{"formula": "CsCl-type MnPd", "xc": "DFT (LDA)", "total magnetic moment per atom [μB per atom]": 0.00}
{"formula": "HfWV2O8", "sg": "Pmmm", "xc": "DFT-PBEsol", "total magnetic moment per atom [μB per atom]": 0.28}
{"formula": "LiReSbBi", "sg": "No. 139", "xc": "DFT-PBE", "remark": "doubtful", "total magnetic moment per atom [μB per atom]": 0.06}
{"formula": "ordered Hf₀.₅Ti₀.₅VO₄", "sg": "No. 35", "xc": "DFT-PBEsol", "total magnetic moment per atom [μB per atom]": 0.17}
{"formula": "Cr₃Co₄CuO₁₂", "sg": "No. 204", "xc": "DFT-r2SCAN", "total magnetic moment per atom [μB per atom]": 0.35}
{"formula": "ThCr2Si2-type LaCo₂P₂", "xc": "DFT (LDA)", "total magnetic moment per atom [μB per atom]": 0.00, "experimental value": "saturation moment per atom = 0.16 μB"}
{"formula": "CuFeC₂O₆", "sg": "No. 148", "case": "-1.5% biaxial strain in the (0001) plane", "xc": "PBE+D2", "total magnetic moment per atom [μB per atom]": 0.50}
{"formula": "ordered MnPS₁.₅Se₁.₅", "sg": "No. 146", "xc": "vdW-DF-cx", "total magnetic moment per atom [μB per atom]": 0.00}
{"formula": "Rh₆AgNi", "sg": "No. 187", "xc": "DFT (LDA)", "total magnetic moment per atom [μB per atom]": 0.39}
{"formula": "MgFeO₂", "sg": "No. 166", "case": "+3% uniaxial strain along [1-100]", "xc": "optB86b-vdW", "total magnetic moment per atom [μB per atom]": 1.00}
{"formula": "CoAgAl₂", "sg": "No. 123", "case": "spins ferromagnetic", "xc": "DFT-r2SCAN", "total magnetic moment per atom [μB per atom]": 0.16}
{"formula": "Mo₃Co", "sg": "No. 123", "case": "on the lattice of Fe3Co", "xc": "DFT-r2SCAN", "total magnetic moment per atom [μB per atom]": 0.50}
{"formula": "NaMnVF₆", "sg": "No. 102", "case": "+0.5% biaxial strain in the (001) plane", "xc": "DFT-PBEsol", "total magnetic moment per atom [μB per atom]": 0.78}
{"formula": "Co₃PO₇", "sg": "No. 160", "case": "on the lattice of Fe3PO7", "xc": "DFT-PBEsol", "total magnetic moment per atom [μB per atom]": 1.02}
{"formula": "post-perovskite calcium iridate", "case": "at 4 GPa", "xc": "DFT-r2SCAN", "remark": "doubtful", "total magnetic moment per atom [μB per atom]": 0.20, "experimental value": "CaIrO3 (Cmcm) at ambient pressure: saturation moment per atom = 0.008 μB (polycrystal, 5 K, SQUID magnetometry)"}
{"formula": "Cs2K2Co2O5", "sg": "P21/c", "xc": "PBE+U", "total magnetic moment per atom [μB per atom]": 0.00}
{"formula": "CrTiTaN₃", "sg": "No. 164", "xc": "LAK", "total magnetic moment per atom [μB per atom]": 0.35}
{"formula": "VRuS4", "sg": "P21/c", "case": "at 5 GPa", "xc": "HSEsol", "total magnetic moment per atom [μB per atom]": 0.50}
{"formula": "L12 FeNi₃", "sg": "No. 221", "xc": "DFT-PBE", "total magnetic moment per atom [μB per atom]": 1.19, "experimental value": "saturation moment per atom = 1.2 μB (Cu3Au type, ordered, approximate)"}
{"formula": "Mn₃SnN", "sg": "No. 166", "xc": "DFT (LDA)", "total magnetic moment per atom [μB per atom]": 0.00, "experimental value": "Mn3SnN (perovskite, Pm-3m): saturation moment per atom = 0.396 μB (ferromagnetic, per Mn atom)"}
{"formula": "Fe₅Co₄Pd", "sg": "No. 123", "case": "+2% biaxial strain in the (001) plane, other dimensions held", "xc": "DFT-PBE", "total magnetic moment per atom [μB per atom]": 2.15}
{"formula": "Co₂PtAl", "sg": "No. 47", "xc": "DFT-PBEsol", "total magnetic moment per atom [μB per atom]": 0.59}
{"formula": "PtNi2Cu", "sg": "P-6m2", "xc": "DFT (LDA)", "total magnetic moment per atom [μB per atom]": 0.33}
{"formula": "RbMnZrF₇", "sg": "No. 63", "xc": "DFT-r2SCAN", "total magnetic moment per atom [μB per atom]": 0.50}